## GaReZn₄ (F-43m)
GGA-PBEsol results
volume: 13.8 A^3/atom

## ordered Hf₀.₂₅Ti₀.₇₅Si (Pm), (001)-plane biaxial strain: -0.5%
GGA-PBEsol results
DOS near E_F (about ±0.2 eV): 0.291 states/eV per atom
total energy per atom referenced to zero strain: 0.783 meV atom⁻¹
mean in-plane stress σ_∥ (positive = tensile): -1.473 GPa

## CuAu-ordered GaAlAs2 (P-4m2)
PET-OMAD-S (machine-learned potential) results
volume: 22.8 A^3/atom

## SrTiO3 (P4mm)
PBE+rVV10L results
volume: 12.2 A^3/atom
experiment: SrTiO3 (Pm-3m): volume = 11.91 Å³/atom (diffraction)

## AlInO₃ (R3c), 10 GPa
GGA-PBE results
dilatation ΔV/V: -5.408 %

## NbPtS2Se2 (Imm2)
MACE-MPA-0 (machine-learned potential) results
lowest optical phonon frequency at Γ (imaginary shown as negative): 48.68 cm⁻¹

## ZrSiCSn (P3m1)
rev-vdW-DF2 results
DOS near E_F (about ±0.4 eV): 0.460 states/eV per atom

## pyrite-type As₂Pd
GGA-PBE results
volume: 18.7 A^3/atom
experiment: volume = 17.87 Å³/atom (diffraction)

## Ba₂O₆SnTi (P4/mmm), (001)-plane biaxial strain: -1%
BLYP results
total energy per atom referenced to zero strain: 2.327 meV atom⁻¹
mean in-plane stress σ_∥ (positive = tensile): -2.668 GPa

## Ti2SSe3, sheet
r²SCAN results
calculated band-gap energy: 0.00 eV

## AlNbRu₂ (P4/mmm)
LDA results
compression modulus: 252 GPa

## chalcopyrite CuInS₂ (I-42d), (100)-plane biaxial strain: -1%
PET-OMat-S (machine-learned potential) results
total energy per atom referenced to zero strain: 0.956 meV atom⁻¹
mean in-plane stress σ_∥ (positive = tensile): -0.694 GPa

## WMoS2Se2 (P-6m2), +1% uniaxial strain along [1-100], other dimensions held
GFN1-xTB (tight binding) results
remark: doubtful: it relaxed to a cell whose proportions differ from the given one's by over 8%
CBM effective mass: 0.82 m0

## LaTa3O9 (C2/m), -1.6% uniaxial strain along [001]
GGA-PBEsol results
cell length a: 16.59 Å
cell parameter along the b axis: 5.563 Å
cell length c: 9.518 Å
mass per unit volume: 7.543 g/cm^3
average nearest-neighbour interatomic distance: 2.000 Å
minimum first-shell distance around La: 2.612 Å

## InO₆Sc₃ (R3)
HSE results
calculated lowest direct bandgap: 5.426 eV

## cubic ITl
LDA results
Debye temperature derived from elastic moduli: 122.7 K
experiment: ITl (Cmcm): Debye temperature = 103 K (polycrystal, calorimetric, specific heat at 1.7-20 K)